First-principles data

Crystal, Space group, System, experiment, Method, Calculated electronic band gap [eV]
Au8 Mg3, C2/m, -, -, TM, 0.00
Cu2 La2 O5, Pbam, -2.4% biaxial strain in the (001) plane, -, HSE12s+SOC, 0.00
Ga1 In2 N4 Y1, Amm2, -, -, GGA-PBEsol, 0.21
Ag5Cu3, Amm2, -1.6% uniaxial strain along [010], -, GGA-PBEsol, 0.00
Pb1 Pd5 Sb1, P4/mmm, -, -, WC, 0.00
Al1 Ga1 Se4 Sr1, P4/nbm, -, -, r2SCANh, 2.85
C10H22MgN4O16P4, P-1, at 2 GPa, -, r2SCANh, 5.46
Al1 Ga1 In2 P4, R3m, -1.6% biaxial strain in the (0001) plane, "unstrained Al0.25Ga0.25In0.5P (alloy, F-43m): band gap 2.25 eV (disordered alloy, at direct-indirect crossover composition)", PBE0, 2.48
Al1 Ga2 N3, C222, -, "Al1 Ga2 N3 (alloy, P63mc): band gap 4.09 eV (film, photoluminescence peak)", M11, 9.33
Co3 Nb2 Sn2, R3m, -, -, r²SCAN, 0.00
S4 Se1 Ti1, P2/m, "-3.6% biaxial strain in the (100) plane, other dimensions held", -, r2SCAN0, 1.69
W4Te7S, Pm, +0.75% biaxial strain in the (001) plane, -, HSEsol, 0.00
Ni3 Zr2, Cmce, -, -, HSE, 0.00
W18O49, P2/m, -0.75% biaxial strain in the (001) plane, -, HSE, 0.00
H1 K1 S1, Pmm2, -, -, HSE06+D3(BJ), 3.96
Be1 S3 Se1 Zn3, Cm, -, -, HSE, 3.59
Al3 Ga1 S4 Te2, Cm, -, -, LDA, 0.00
Bi1 Nb1 O4, I4₁/a, on the lattice of BiVO4, unstrained Bi1 Nb1 O4 (phase not stated): band gap 2.6 eV, r²SCAN, 3.10
Bi2 O2 Se3 Sr2, C2/m, -, -, HSE, 1.75
Co2 Nb1 Si4 Ta1, P-4m2, -, -, SCAN+rVV10, 0.00
Cd5SSeTe3, R3m, R3m order with 21% unlike pairs, -, TM, 0.35
Be1 Cd1 O4 Si1, I-4, on the lattice of BeCdGeO4, -, GW (G0W0@r2SCAN), 5.07
Ag1 Au2 Cu2 Zn2, C2/m, -, -, PBEsol+SOC, 0.00
N2 Nb1 O4 Sr2 Ta1, P4cc, -, -, HSE, 2.73